First-principles data

Y3CoZn2 in P4/mmm, under an applied pressure of 1 GPa / WC / spin polarisation near the Fermi level: -10.49 % / largest spin moment on one atom: 0.755 μB
RuPtCuAl in F-43m / MVS (remark: doubtful) / spin polarisation near the Fermi level: -51.12 % / largest spin moment on one atom: 0.784 μB
ErAgTe2 in P-42_1m, under an applied pressure of 2 GPa / DFT (PBEsol) / spin polarisation near the Fermi level: -79.67 % / largest spin moment on one atom: 2.590 μB
CaCoO2 in P4/mmm, under an applied pressure of 4 GPa / AM05 / spin polarisation near the Fermi level: -75.65 % / largest spin moment on one atom: 1.657 μB
CuAl2-type FeGe2, +2% uniaxial strain parallel to [100] / DFT (PBEsol) / spin polarisation near the Fermi level: -21.21 % / largest spin moment on one atom: 1.212 μB / energy relative to the unstrained cell: 4.602 meV/atom / uniaxial stress, positive in tension: 5.377 GPa; vs measured: unstrained FeGe2 (tetragonal Al2Cu type, I4/mcm): ordered moment = 1.2 μB (for Fe)
Zn2Co2CuO5 in Amm2 / DFT (r2SCAN) / spin polarisation near the Fermi level: -53.05 % / largest spin moment on one atom: 1.937 μB
FeHg2SeTe2 in C2/m / DFT (PBEsol) / spin polarisation near the Fermi level: -4.85 % / largest spin moment on one atom: 2.262 μB
CeSF in P4/nmm, ε_biax = -0.75% in the (001) plane / DFT (r2SCAN) / spin polarisation near the Fermi level: 97.72 % / largest spin moment on one atom: 0.934 μB
Fe3Pt2Pd5 in P4/mmm, keeping the Fe3Pt2Ni5 lattice / DFT (PBEsol) / spin polarisation near the Fermi level: -1.66 % / largest spin moment on one atom: 2.587 μB / orbital moment of the most magnetic element: 0.052 μB
Ni2Cu4Al in R3m, ε_biax = -0.8% in the (0001) plane / DFT (r2SCAN) (remark: doubtful) / spin polarisation near the Fermi level: -37.18 %
Y3TiCo8 in R3m, at 5 GPa / OFR2 (remark: doubtful) / spin polarisation near the Fermi level: -40.37 % / largest spin moment on one atom: 1.164 μB
Fe2AlGe in Fmm2, magnetic ordering: ferromagnetic / BEEF-vdW (remark: doubtful) / spin polarisation near the Fermi level: -8.94 %
Co2Pt2Ni3Al7 in P4/mmm, ε_biax = +2% in the (001) plane / DFT (r2SCAN) / spin polarisation near the Fermi level: 4.61 % / largest spin moment on one atom: 0.786 μB
PbOsF6 in R-3m / SCAN+rVV10 (remark: doubtful: the run may have ended in a false, metastable or unconverged electronic or spin state) / spin polarisation near the Fermi level: -100 % / largest spin moment on one atom: 1.570 μB
Ce2CuRuSi2 in P-4m2, ε_biax = +0.75% in the (001) plane / DFT (PBEsol) / spin polarisation near the Fermi level: 39.07 % / largest spin moment on one atom: 0.408 μB / energy relative to the unstrained cell: 0.664 meV/atom / mean in-plane stress, positive in tension: 0.803 GPa
Co4Mg3Ge in P4/mmm, under an applied pressure of 10 GPa / DFT (PBEsol) / spin polarisation near the Fermi level: -48.65 %
Co4Pd3Ru in Immm / DFT (r2SCAN) / spin polarisation near the Fermi level: -58.43 % / largest spin moment on one atom: 2.087 μB
CuSnF6 in P-31c / DFT (r2SCAN) / spin polarisation near the Fermi level: -100 % / largest spin moment on one atom: 0.821 μB
EuAgSeF in P4/nmm / DFT (r2SCAN) / spin polarisation near the Fermi level: 99.10 % / largest spin moment on one atom: 6.537 μB
CsMnF6 in R-3m / DFT (PBEsol) / spin polarisation near the Fermi level: 100 % / largest spin moment on one atom: 1.624 μB
Ce2Se2BrCl in P-4m2 / OFR2 / spin polarisation near the Fermi level: 99.75 % / largest spin moment on one atom: 0.935 μB
CrMg6 in Fm-3m / DFT-LDA (remark: not the ground state; doubtful) / spin polarisation near the Fermi level: -38.15 %
Hf2VS6 in R-3 / rev-vdW-DF2 / spin polarisation near the Fermi level: 96.95 % / largest spin moment on one atom: 1.031 μB
Fe6PtPdAg2 in P4mm, keeping the Fe6PtPdNi2 lattice / DFT (r2SCAN) (remark: doubtful) / spin polarisation near the Fermi level: -54.71 %
BaNiBiO6 in P312, keeping the BaPtBiO6 lattice / DFT (PBEsol) / spin polarisation near the Fermi level: -81.79 % / largest spin moment on one atom: 0.237 μB
Ba2NiP2 in I4/mmm, under an applied pressure of 1 GPa / DFT (PBEsol) / spin polarisation near the Fermi level: -11.28 % / largest spin moment on one atom: 0.369 μB
V4O9 in Pnma, +0.5% uniaxial strain along [010] / DFT (r2SCAN) / spin polarisation near the Fermi level: 92.89 % / largest spin moment on one atom: 0.992 μB / energy relative to the unstrained cell: 0.247 meV/atom / uniaxial stress, positive in tension: 1.423 GPa
MnCu4Al5 in P4/mmm, (100)-plane biaxial strain: -2.25%, cell clamped out of plane / DFT (PBEsol) / spin polarisation near the Fermi level: -39.87 % / largest spin moment on one atom: 1.045 μB / mean in-plane stress, positive in tension: -7.638 GPa
BaEuAg2Cu2Ge4 in C222, +2% uniaxial strain along [001] / HISS / spin polarisation near the Fermi level: 0.00 % / largest spin moment on one atom: 6.968 μB
Rh4Fe in R-3m / DFT (PBEsol) / spin polarisation near the Fermi level: -4.65 %
MnFe3Pd3Ni in Pmm2 / DFT (r2SCAN) / spin polarisation near the Fermi level: -56.44 % / largest spin moment on one atom: 3.893 μB
Ti3Pd2PtIn3 in P-62m, +2.4% uniaxial strain parallel to [0001] / DFT (PBEsol) (remark: doubtful) / spin polarisation near the Fermi level: 2.02 % / energy relative to the unstrained cell: 0.812 meV/atom